[DFT (r2SCAN)] C15 HfZn2 (#227), Au(Zn), on 1 of 16 sublattice sites: substitution energy = -0.30 eV
[hybrid DFT (HSE06)] (11-20) AlBN2 surface (#156), t_film = 8.6 Å: electron affinity = 2.08 eV
[vdW-DF-cx] WMo3SeTe7 (#6), sheet, 1-layer slab (remark: doubtful: it includes the strain energy of another functional's geometry): formation energy = -0.13 eV/atom
[PET-OMat-S+D3(BJ) (machine-learned potential)] diamond (C), C(i) (q = 0), supercell size: 32 atoms, reference: pure elements: formation energy = 10.00 eV
[DFT-PBE] CuPt-type InGaP2 (remark: doubtful: it includes the strain energy of another functional's geometry): formation energy = -0.29 eV/atom
[DFT-PBE] (010) In2Te2S surface (#8), t_film = 4.3 Å: surface energy = 0.20 J/m2
[DFT-PBEsol] Mg2CdZnO4 (#8), La(Mg) (site 2 of 2), on 1 of 8 sublattice sites (remark: doubtful: it includes the strain energy of another functional's geometry): substitution energy = -0.74 eV
[DFT-PBEsol] AlCu (#166): volume = 13.4 Å³/atom [experiment: AlCu (C2/m): volume 14.03 Å³/atom (diffraction)]
[DFT (LDA)] ZrSn2S6 (#12), sheet, 2-layer slab: ionization potential = 6.72 eV
[DFT-PBE] (0001) corundum-type In2O3 surface, t_film = 4.8 Å: ionization potential = 5.67 eV [experiment: In2O3 (Ia-3): ionisation energy 8.15 eV]
[DFT-PBEsol] (110) Fe2PtNi surface (#47), t_film = 4.2 Å: work function = 5.00 eV
[DFT (LDA)] CaPd2As2, (100) film, about 9 Å thick (on the ordered crystal's own axes), with P for the outermost As: work function = 4.30 eV
[DFT-PBEsol] (11-20) HgGaAlO4 surface (#160), t_film = 7.8 Å: ionization potential = 6.74 eV
[DFT-PBE] orthorhombic MgSiN2 (#33), Zn(Mg), on 1 of 8 sublattice sites: substitution energy = 1.58 eV
[DFT-PBEsol] (111) La3Mg surface (#221), t_film = 5.8 Å: density of states within about 0.2 eV of the Fermi level = 1.503 states/eV per atom
[r²SCAN+D4] wurtzite CdTe (P63mc), (10-10) surface, 7.9 Å film (remark: doubtful: it includes the strain energy of another functional's geometry): surface energy = 0.30 J/m2